ZrInSn2 [P4/mmm]; DFT-LDA; computed electronic band gap: 0.00 eV
tetragonal Cu4Si [I4/m, No. 87], +2.25% uniaxial strain along [001], other dimensions held; HISS; computed electronic band gap: 0.00 eV
monoclinic AuMo [P2_1/m, No. 11]; HSE; computed electronic band gap: 0.00 eV
NbVC [Cmmm]; HISS; computed electronic band gap: 0.00 eV
NaMnO2 [P2/c]; GAM; computed electronic band gap: 1.17 eV
hexagonal AgAl4 [P-6m2, No. 187]; HSE; computed electronic band gap: 0.00 eV
rhombohedral CuLa2Zn [R3m, No. 160]; rev-vdW-DF2; computed electronic band gap: 0.00 eV
trigonal AgIn2Ni [P-3m1, No. 164]; optB86b-vdW; computed electronic band gap: 0.00 eV
zinc-blende CdTe [F-43m], +0.75% shear strain between [110] and [001]; AK13; computed electronic band gap: 1.84 eV [observed: unstrained CdTe (F-43m): band gap = 1.5 eV (bulk)]
orthorhombic CuNiRhZr [Pmmm, No. 47], +1.5% uniaxial strain along [001]; PBEsol+DMFT; computed electronic band gap: 0.00 eV
tetragonal SnTi2Zn [I4/mmm, No. 139]; rev-vdW-DF2; computed electronic band gap: 0.00 eV
tetragonal Al4CuNiRh6 [I4/mmm, No. 139], -0.75% biaxial strain in the (100) plane; HSE; computed electronic band gap: 0.00 eV
orthorhombic CuGaSTe [I2_12_12_1, No. 24]; r2SCAN+SOC; computed electronic band gap: 0.59 eV
rhombohedral Hf3N4 [R-3m, No. 166]; r²SCAN; computed electronic band gap: 1.45 eV [observed: Hf3N4 (cubic Th3P4 type, I-43d): band gap = 1.8 eV (nearly direct; spectroscopy combined with theory, soft X-ray spectroscopy)]
orthorhombic ordered CdS0.75Se0.25 [Amm2, No. 38]; DD-RSH-CAM; computed electronic band gap: 2.32 eV
monoclinic As3PSn2Zn2 [C2, No. 5]; HSE; computed electronic band gap: 0.89 eV
orthorhombic Br4CdNa2 [Cmmm, No. 65]; r2SCANh; computed electronic band gap: 4.45 eV
Sc2InYN4 [P2/m]; HSE; computed electronic band gap: 1.86 eV
ramsdellite O2Ti [Pnma, No. 62], at 5 GPa; SCAN+rVV10; computed electronic band gap: 3.05 eV [observed: O2Ti (anatase, I41/amd) at ambient pressure: band gap = 3.2 eV]
orthorhombic HRbS [Cmcm, No. 63], -1% biaxial strain in the (001) plane; RS-DDH; computed electronic band gap: 5.65 eV
tetragonal InTa8 [I4/mmm, No. 139], on the lattice of Ta8Al; MS0; computed electronic band gap: 0.00 eV
rhombohedral MoN3TaW [R3, No. 146]; HSE; computed electronic band gap: 0.00 eV
tetragonal Ba2Cl2MgS2 [I4/mmm, No. 139]; GW (G0W0 from HSE06); computed electronic band gap: 4.30 eV
AgRhGeS4 [Imma], on the lattice of AgRhSnS4; PBE0-1/3; computed electronic band gap: 2.59 eV